| Crystal | Symmetry | System | Method | Remark | Result | experiment |
|---|---|---|---|---|---|---|
| GaVO₄ | C2/m | (001)-oriented surface, d_slab = 18.6 Å | HSE06 | - | theoretical smallest valence-to-conduction band gap at the same k-point 3.775 eV | - |
| ordered Ba₀.₅Sr₀.₅Te | R3̄m | (112̄0)-oriented surface, d_slab = 9.6 Å | HSE03 | - | theoretical smallest valence-to-conduction band gap at the same k-point 2.373 eV | - |
| Ba2H3I | P-3m1 | (11-20) surface, 11.1 Å film | LDA | - | theoretical smallest valence-to-conduction band gap at the same k-point 2.591 eV | - |
| Sc₂Ag₂SnS₆ | C2/m | (010)-oriented surface, d_slab = 16.7 Å | r2SCAN | - | theoretical smallest valence-to-conduction band gap at the same k-point 1.105 eV | - |
| ordered AgIn₀.₅Ga₀.₅Te₂ | I4̄2m | (100)-oriented surface, d_slab = 9.4 Å | HSE06 | - | theoretical smallest valence-to-conduction band gap at the same k-point 1.277 eV | AgIn0.5Ga0.5Te2 (alloy, I-42d): band gap 1.14 eV (film, optical absorption) |
| Li₂HgSiSe₄ | I4̄2m | - | HSE06 | - | theoretical smallest valence-to-conduction band gap at the same k-point 2.308 eV; direction-averaged hole mass mh (harmonic mean) 1.548 mₑ | - |
| AcZnPO | P4/nmm | (100)-oriented surface, d_slab = 18.3 Å | PBEsol | - | theoretical smallest valence-to-conduction band gap at the same k-point 0.743 eV | - |
| La₂SnO₅ | Pbam | - | HSE06 | - | theoretical smallest valence-to-conduction band gap at the same k-point 3.885 eV | - |
| In₄AlN₃P₂ | R3m | (112̄0)-oriented surface, d_slab = 3.7 Å | BEEF-vdW | - | theoretical smallest valence-to-conduction band gap at the same k-point 1.433 eV | - |
| Ga4AlP4Sb | Cm | - | HSE06 | - | theoretical smallest valence-to-conduction band gap at the same k-point 1.504 eV | - |
| SrPSe₃ | P2₁/c | (110)-oriented surface, d_slab = 9.2 Å | HSE12 | doubtful: the gap is so narrow that the bands may be crossed or inverted | theoretical smallest valence-to-conduction band gap at the same k-point 0.096 eV | - |
| Ca₄PbTe₅ | I4/mmm | - | HSE06 | - | theoretical smallest valence-to-conduction band gap at the same k-point 1.731 eV | - |
| Hg₂As₃Br | C2/c | - | HISS | - | theoretical smallest valence-to-conduction band gap at the same k-point 2.087 eV | - |
| CaBe2N2 | I4/mcm | - | r2SCAN | - | theoretical smallest valence-to-conduction band gap at the same k-point 3.023 eV | - |
| Y₂SSeH₂ | P3̄m1 | (112̄0)-oriented surface, d_slab = 5.6 Å | HISS | - | theoretical smallest valence-to-conduction band gap at the same k-point 3.025 eV | - |
| GeSe | Imm2 | - | MS-PBEl | - | theoretical smallest valence-to-conduction band gap at the same k-point 1.166 eV | GeSe (Pnma): smallest direct gap 1.15 eV (single crystal, room-temperature absorption) |
| half-Heusler LiZnAs | - | (110)-oriented surface, d_slab = 16.6 Å | HSE06 | - | theoretical smallest valence-to-conduction band gap at the same k-point 1.548 eV | bulk LiZnAs (F-43m): band gap 1.51 eV |
| InGaSe₃ | Cc | (010)-oriented surface, d_slab = 6.0 Å | HISS | - | theoretical smallest valence-to-conduction band gap at the same k-point 2.799 eV | - |
| ordered Sc₂S₂.₅Se₀.₅ | C2/m | (010)-oriented surface, d_slab = 3.7 Å | N12-SX | - | theoretical smallest valence-to-conduction band gap at the same k-point 2.692 eV | - |
| NaCuC₂ | P4/mmm | (110)-oriented surface, d_slab = 13.1 Å | r2SCAN+rVV10 | - | theoretical smallest valence-to-conduction band gap at the same k-point 1.363 eV | - |
| Cs₂PbZn₂S₄ | C2/m | (010)-oriented surface, d_slab = 4.0 Å | HSE06 | - | theoretical smallest valence-to-conduction band gap at the same k-point 3.009 eV | - |
| MgZn₂Te₃ | I4̄m2 | - | HISS | - | theoretical smallest valence-to-conduction band gap at the same k-point 2.759 eV | - |
| ZnAlPS | - | (112̄0)-cut slab, ~13 Å thick, indexed on the ordered crystal's axes, outermost P replaced by Sb | r2SCAN | - | theoretical smallest valence-to-conduction band gap at the same k-point 2.074 eV | - |
| MgHg4Te5 | R3m | (010) surface, 9.2 Å film | HISS | - | theoretical smallest valence-to-conduction band gap at the same k-point 1.814 eV | - |